[DFT-LDA] Zn3Se2O in Cmc21, #36: hole effective mass (harmonic mean over directions) = 0.819 m₀
[r2SCAN meta-GGA] YZrSn2 in Pm, #6: DOS within ~0.4 eV of E_F = 0.422 states/eV per atom, Γ-point frequency of the computational cell's topmost phonon branch = 209.8 cm⁻¹
[r²SCAN+rVV10] Mg2CoSn in P63/mmc, #194, -1% axial strain in the [11-20] direction: DOS within ~0.2 eV of E_F = 0.538 states/eV per atom, energy relative to the unstrained structure = 0.668 meV per atom, uniaxial tensile stress (negative in compression) = -1.296 GPa
[MACE-MPA-0 (machine-learned potential)] BeMgSe2 in P-4m2, #115: formation energy = -0.96 eV per atom
[DFT (PBEsol)] Li3TaSSe3 in R3m, #160: elastic tensor component C33 = 14.89 GPa, elastic tensor component C44 = 10.11 GPa, ν_VRH = 0.267, v_L (polycrystal) = 2.314 km/s, polycrystalline shear wave velocity = 1.304 km/s, Debye temperature (elastic) = 140.2 K
[PET-MAD-S 1.6 (machine-learned potential)] InAl5AsSb5 in P3m1, #156, +3% (11-20) biaxial strain, out-of-plane dimension fixed: min. optical phonon freq. at Γ (imag. as negative) = 31.40 cm⁻¹
[DFT (PBEsol)] ZrSSe in Pnma, #62: bulk modulus B = 79 GPa
[SevenNet-l3i5 (machine-learned potential)] Ba2MgBi2 in Cmc21, #36: atomic volume = 42.3 Å3/atom
[AM05] Co2PtNiAlSi in I212121, #24, -1% biaxial strain parallel to (100): theoretical energy band gap = 0.00 eV
[r2SCAN meta-GGA] Li3NbS3Te in R3m, #160: formation energy = -1.20 eV per atom
[PET-OMat-S+D3(BJ) (machine-learned potential)] lithium zinc arsenide in F-43m, #216, keeping the LiZnP lattice: shear modulus (VRH average) = 61.74 GPa, Young's modulus E in the Hill approximation = 155.1 GPa, elastic tensor component C11 = 170.7 GPa, elastic tensor component C12 = 73.64 GPa, elastic tensor component C44 = 72.54 GPa, ν_VRH = 0.256
[DFT (PBEsol)] RhTaO4 in Cmmm, #65: DOS within ~0.2 eV of E_F = 0.214 states/eV per atom, mean ρ_0 × λ over crystal directions = 36.70 10⁻¹⁶ Ω m²
[DFT (PBEsol)] rock-salt ZrN in Fm-3m, +1.6% biaxial strain in the (110) plane: λ_e-ph = 0.721, 300 K electron mean free path = 5.630 nm; vs measured: unstrained ZrN (Fm-3m): electron–phonon coupling constant = 0.6266 (by McMillan's formula)
[PET-OMAD-S+D3(BJ) (machine-learned potential)] MgHg2Zn3Te6 in P3m1, #156, uniaxial ε_[0001] = -3.6%, ε_⊥ = 0: energy relative to the unstrained structure = 10.99 meV per atom, uniaxial tensile stress (negative in compression) = -3.343 GPa
[WC] BaTeSe2 in P4mm, #99, +2% biaxial strain parallel to (001): atomic volume = 31.8 Å3/atom
[SevenNet-0 (machine-learned potential)] CuNi4AlP in P4/mmm, #123 (remark: without LO-TO splitting): ω_max(Γ) = 310 cm⁻¹